First-principles data

Formula, Space group, Case, Method, Remark, Result, lab value
HfSn3O8, "Pmmm, no. 47", -, MACE-MPA-0 (machine-learned potential), -, energy of formation -2.1 eV/atom, -
LiCu4PSb2, P4/mmm, -, GGA-PBEsol, -, density of states within about 0.2 eV of the Fermi level 0.406 states/eV per atom, -
FeI2, P-3m1, +1% biaxial strain in the (0001) plane, rev-vdW-DF2, -, calculated band gap 0.0 eV, -
full-Heusler MnCo2Si, -, -, SevenNet-l3i5 (machine-learned potential), -, energy of formation -0.5 eV/atom, "formation enthalpy -169.6 kJ/mol (powder, 298 K, high-temperature direct synthesis calorimetry)"
Rb2PbClF6, "Fm-3m, no. 225", -, PET-MAD-S 1.6 (machine-learned potential), -, volume 22 Å³/atom, -
rutile hafnia, "P42/mnm, no. 136", -, MACE-MPA-0 (machine-learned potential), -, energy of formation -3.7 eV/atom, "HfO2 (monoclinic, P21/c): formation enthalpy -1144.7 kJ/mol, or -3.9547 eV/atom (298 K)"
SbF5 (antimony pentafluoride), "P63/mmc, no. 194", -, HSE06@PBE, -, calculated band gap 6.6 eV, -
Ti2AlO4, "Fd-3m, no. 227", under 9 GPa, SCAN, -, calculated band gap 0.0 eV, -
Ti2PdNiSi4, Pm, -, PET-OMat-S (machine-learned potential), -, energy of formation -0.4 eV/atom, -
CuInCl4, P2/m, -, PET-OMAD-S+D3(BJ) (machine-learned potential), -, volume 21 Å³/atom, -
AgCuAl2, P-6m2, "-1.5% biaxial strain in the (0001) plane, other dimensions held", EAM (force field), doubtful: it relaxed to a cell whose proportions differ from the given one's by over 8%; without LO-TO splitting, top optical phonon 286 cm-1, -
PbSi2, "Cm, no. 8", -, GGA-PBE, -, mean distance from the Pb site to its 4 nearest neighbours 2.803 Å, -